Calculated properties

compound & symmetry & method & calculated bandgap energy [eV] & experiment \\
\hline
pseudowollastonite-type strontium germanate & C2/c & HSE & 5.29 & band gap = 5.2 eV (optical transmission) \\
Cu3TaTe2Se2 & Cmm2 & HSE & 1.82 & - \\
cobalt ludwigite (Co₃O₂(BO₃)) & - & r2SCANh & 2.10 & - \\
Co4InO8 & F-43m & r2SCAN+U & 0.87 & - \\
tetragonal K₂MgSnTe₄ & I4̄2m & HSE & 1.62 & - \\
monoclinic Ba₃In₂P₄ & C2/c & HSE & 1.84 & - \\
rhombohedral Sc₃Se₄ & R3m & vdW-DF-cx & 0.00 & - \\
C6H2F4 & P21/c & HSE & 4.98 & - \\
Ba2TeI2 & R-3m & HSE06+D3 & 3.32 & - \\
hexagonal zinc sulfide & - & DD-RSH-CAM with spin-orbit coupling & 4.12 & band gap = 3.91 eV (2H, 2 K, gap at Gamma) \\
tetragonal Nb₄W₅ & I4/mmm & r²SCAN & 0.00 & - \\
monoclinic Cd₂Ge₃O₈ & C2/m & HSE & 3.60 & - \\
cubic Hf₃NbC₄ & Pm3̄m & r²SCAN & 0.00 & - \\
2H-lead iodide & P3̄m1 & HSE & 2.93 & band gap = 2.57 eV (hexagonal) \\
Ti4GeN3 & P63/mmc & GGA-PBEsol & 0.00 & - \\
tetragonal CsNa₂AsO₄ & I4̄2m & r2SCAN+rVV10 & 4.11 & - \\